Computed values

scandium bismuth telluride (Sc$_5$BiTe$_4$) [C2/m], Se incorporated on the Te sublattice (SeTe) (site 1 of 2), 1 in every 12 substituted / TM / density of states within about 0.4 eV of the Fermi energy 0.640 states/eV per atom
C1b RhMnSb, In incorporated on the Sb sublattice (InSb), 1 in every 8 substituted / rVV10 / density of states within about 0.4 eV of the Fermi energy 0.706 states/eV per atom / spin polarization near the Fermi level 3.78 % / cell spin magnetic moment 26.96 μ_B / highest spin moment of any atom 3.671 μ_B
U$_2$PN$_2$ [P$\bar{3}$m1], Se incorporated on the P sublattice (SeP), 1 in every 6 substituted / LDA / density of states within about 0.4 eV of the Fermi energy 1.846 states/eV per atom / spin polarization near the Fermi level 25.38 % / cell spin magnetic moment 8.103 μ_B / highest spin moment of any atom 0.549 μ_B
Y-Pd-Zn compound YPdZn [P31m], In incorporated on the Zn sublattice (InZn), 1 in every 9 substituted / r2SCAN / density of states within about 0.4 eV of the Fermi energy 0.624 states/eV per atom
Ag-Cu-Sn compound AgCu$_8$Sn$_3$ [C2], neutral Ag antisite on the Sn site (AgSn) (next to 12 Cu), simulation box of 48 atoms / OFR2 / density of states within about 0.4 eV of the Fermi energy 0.277 states/eV per atom
Hf-Cr-Al compound HfCrAl$_4$ [Pmma], Sc incorporated on the Hf sublattice (ScHf), 25% Sc substitution / PBEsol / density of states within about 0.4 eV of the Fermi energy 0.581 states/eV per atom / spin polarization near the Fermi level -7.88 % / cell spin magnetic moment 4.627 μ_B / highest spin moment of any atom 1.291 μ_B
Pt-Al compound Pt$_3$Al [P4/mbm], Sc incorporated on the Pt sublattice (ScPt) (site 3 of 3), 1 in every 24 substituted / r2SCAN+D3(BJ) / density of states within about 0.4 eV of the Fermi energy 0.409 states/eV per atom
Ba-Ir-Cu compound Ba$_2$IrCu [R3m], Ag incorporated on the Cu sublattice (AgCu), 1 in every 7 substituted / MVS / density of states within about 0.4 eV of the Fermi energy 0.644 states/eV per atom
chromium silver zinc selenide (Cr$_4$AgZnSe$_8$) [F$\bar{4}$3m] / HSE06 / density of states within about 0.4 eV of the Fermi energy 0.234 states/eV per atom / spin polarization near the Fermi level 38.13 % / highest spin moment of any atom 3.139 μ_B
KMo6S8 [R-3], neutral O interstitial, 30-atom cell / PBEsol / density of states within about 0.4 eV of the Fermi energy 0.508 states/eV per atom
Ta-W-Fe compound Ta$_3$W$_2$Fe [P4/mmm], neutral W vacancy (VW), simulation box of 24 atoms / BLYP / density of states within about 0.4 eV of the Fermi energy 0.777 states/eV per atom / spin polarization near the Fermi level 10.80 % / cell spin magnetic moment 2.831 μ_B / highest spin moment of any atom 1.182 μ_B
Ti-Mn-Ir-Al compound TiMn$_3$Ir$_2$Al$_2$ [P$\bar{4}$m2], W incorporated on the Ti sublattice (WTi), 1 in every 4 substituted / LDA (remark: doubtful) / density of states within about 0.4 eV of the Fermi energy 0.631 states/eV per atom / spin polarization near the Fermi level 51.39 % / cell spin magnetic moment 6.474 μ_B / highest spin moment of any atom 2.441 μ_B
Hf6MnSn2 [P-62m] / HSE06 / density of states within about 0.4 eV of the Fermi energy 0.631 states/eV per atom
calcium palladium ruthenium germanide (CaPdRuGe$_2$) [I$\bar{4}$m2], Pt incorporated on the Pd sublattice (PtPd), 1 in every 5 substituted / rev-vdW-DF2 / density of states within about 0.4 eV of the Fermi energy 0.407 states/eV per atom
Y-Rh-Ag-Ga compound Y$_3$RhAg$_2$Ga$_3$ [P$\bar{6}$2m] / r2SCAN / density of states within about 0.4 eV of the Fermi energy 0.704 states/eV per atom
molybdenum silicide (Mo$_5$Si$_3$) [C2/c] / OFR2 / density of states within about 0.4 eV of the Fermi energy 0.676 states/eV per atom
Sc$_6$Se$_2$S$_3$ [C2/m], P incorporated on the S sublattice (PS) (site 2 of 2), 1 in every 9 substituted / r2SCAN / density of states within about 0.4 eV of the Fermi energy 0.501 states/eV per atom
La6Ge2AsTe3 [P-1], neutral Te vacancy (site 2 of 2), 36-atom cell / PBEsol / density of states within about 0.4 eV of the Fermi energy 0.404 states/eV per atom
Al$_2$CuIr$_2$MnZr$_2$ [P$\bar{4}$m2] / HSE06 / density of states within about 0.4 eV of the Fermi energy 0.258 states/eV per atom
tantalum tungsten molybdenum silicide (Ta$_2$WMo$_2$Si$_3$) [C2/c], neutral W antisite on the Ta site (WTa), simulation box of 32 atoms / v2-sregTM / density of states within about 0.4 eV of the Fermi energy 0.496 states/eV per atom
Pd3Se8 [R-3], neutral O interstitial, 44-atom cell / PBEsol / density of states within about 0.4 eV of the Fermi energy 0.486 states/eV per atom
ScBaP$_2$O$_8$ [P$\bar{3}$m1], neutral Li interstitial defect (Li$_{\mathrm{i}}$), simulation box of 36 atoms / TM / density of states within about 0.4 eV of the Fermi energy 0.633 states/eV per atom
Ta$_4$Zr$_2$C$_5$Si [Pm] / LDA / density of states within about 0.4 eV of the Fermi energy 0.314 states/eV per atom
NpCo2 [Fd-3m] / r2SCAN (remark: doubtful) / density of states within about 0.4 eV of the Fermi energy 1.625 states/eV per atom / spin polarization near the Fermi level 59.77 % / highest spin moment of any atom 3.546 μ_B [experimental value: ordered moment 0.5 μB (powder, for Np, 5 K, polarized neutron diffraction at 60 kOe)]